First-principles data

Al3 B1 In2 N6 [P3m1, trigonal]; MACE-MPA-0 (machine-learned potential); volume 12 Å³ per atom
Lu2CdS4 thiospinel; MACE-MPA-0 (machine-learned potential); volume 25 Å³ per atom; vs observed: volume = 23.41 Å³/atom (diffraction)
B2 ScPt [Pm-3m]; CHGNet 0.3.0 (machine-learned potential); volume 18 Å³ per atom; vs observed: volume = 17.48 Å³/atom (diffraction)
Cu3Au-type Ni3Mn; PET-OMat-S (machine-learned potential); volume 11 Å³ per atom; vs observed: volume = 11.60 Å³/atom (diffraction)
Al1 Ga1 O3 [R3m, rhombohedral]; GGA-PBE; volume 10 Å³ per atom
As6 Pr5 V2 [Pbam, orthorhombic]; GGA-PBE; volume 25 Å³ per atom
Pd2GeSi [P21/m]; GGA-PBEsol; volume 15 Å³ per atom
ordered Hf0.5Zr0.5O2 [Cmmm, orthorhombic], +3% [100] uniaxial strain; PET-MAD-S 1.6 (machine-learned potential); volume 13 Å³ per atom
Ge1 Ru2 Sc2 Si1 [Pmn21, orthorhombic]; PET-OMAD-S (machine-learned potential); volume 16 Å³ per atom
Ba2 Cs1 I2 P1 [P-6m2, hexagonal]; LDA; volume 40 Å³ per atom
Co1 Mn2 P1 [I-4, tetragonal]; GGA-PBE; volume 12 Å³ per atom
TiCo [Pm-3m]; EAM (force field); volume 14 Å³ per atom
Ge1 O7 Sc2 Si1 [Cm, monoclinic]; GGA-PBE; volume 12 Å³ per atom
La2 O7 Ta1 Y1 [Cmmm, orthorhombic], 7.5 GPa; SCAN; volume 14 Å³ per atom
Co4 Mn2 Sb1 Si1 [R-3m, rhombohedral]; rVV10; volume 13 Å³ per atom
BiVS4 [P-6m2]; PBE+D3(BJ); volume 20 Å³ per atom
Al1 Ga1 N3 Sc1 [P3m1, trigonal]; PET-OMAD-S (machine-learned potential); volume 10 Å³ per atom
Si5 Sn1 [P3m1, trigonal], -1% equibiaxial strain in (0001); PET-MAD-S 1.6 (machine-learned potential); volume 22 Å³ per atom
LiGa3 [Pm-3m]; GGA-PBEsol; volume 16 Å³ per atom
lonsdaleite (C) [P63/mmc, hexagonal], 8 GPa; PBEsol+D3; volume 6 Å³ per atom; vs observed: C (P63/mmc) at ambient pressure: volume = 5.66 Å³/atom (diffraction)
S [P3221, trigonal], +1.5% equibiaxial strain in (0001); r2SCAN+D4; volume 25 Å³ per atom; vs observed: unstrained S (Fddd): volume = 25.32 Å³/atom (diffraction)
Ga3 O12 Sc3 W1 [R3, rhombohedral]; optB86b-vdW; volume 11 Å³ per atom
alpha-ScHO2 [Pnma]; MACE-MPA-0 (machine-learned potential); volume 10 Å³ per atom
TaNbN2 [P-3m1], P-3m1 order with 25% unlike pairs; PET-MAD-S 1.6 (machine-learned potential); volume 11 Å³ per atom